Y2WO6 [P2/c], (21-1) surface / r2SCAN meta-GGA / surface energy 1.00 J/m²
InGaSeS [P-3m1] / G₀W₀@r²SCAN (with r²SCAN's spin-orbit coupling added) / computed least direct gap by G0W0 with spin-orbit coupling 1.98 eV / computed excess of the least direct gap over the band gap by G0W0 with spin-orbit coupling 0.00 eV
hafnium titanium niobium oxide Hf2TiNbO [P4/mmm, no. 123], (001) surface plane / r2SCAN meta-GGA / surface energy 1.76 J/m²
Ba1 Cu2 Ge1 Se4 [P3121, no. 152] / HSE06 hybrid DFT / computed band gap 1.61 eV [experiment: band gap 1.88 eV (powder)]
sodium strontium iron fluoride NaSrFeF6 [P212121, no. 19] / r²SCAN+U / computed band gap 3.99 eV
Al31Ge16SbTe16 [P2] / HSEsol / net magnetic moment 0.00 μB per atom
ScTi15S32 [R-3m] / r²SCANh / volume 19.8 Å³ per atom
platinum silver hydride Pt2AgH2 [I4/mmm, no. 139] / r2SCAN meta-GGA / net magnetic moment 0.00 μB per atom
alpha-gallium arsenate / r2SCAN meta-GGA / static dielectric constant 6.0
intermetallic BaTl8(112) surface [I4/mmm, no. 139] / r²SCAN+rVV10 (remark: perhaps lowered by a distortion) / surface energy 0.47 J/m²
YZrMn4Ge4 [P4/mmm] / r2SCAN meta-GGA / formation energy -0.48 eV per atom
Hf7Ti(CN2)4N8 [P3m1] / r²SCANh / computed band gap with spin-orbit coupling 3.17 eV / density 7.68 g/cm³ / energy above competing phases 12 meV/atom
hafnium chromium carbide Hf2Cr2C3 [C2/m, no. 12], (101) surface plane / r²SCAN+rVV10 / surface energy 2.43 J/m²
lanthanum nickel antimonide LaNiSb2 [P4/nmm, no. 129], (101) surface plane, no spin / r²SCAN+rVV10 / surface energy 0.93 J/m²
calcium silver vanadium oxide CaAgVO4 [Pnma, no. 62] / r²SCAN+U / net magnetic moment 0.00 μB per atom
potassium copper antimonide KCu4Sb2 [R-3m, no. 166] / r2SCAN meta-GGA / formation energy -0.17 eV per atom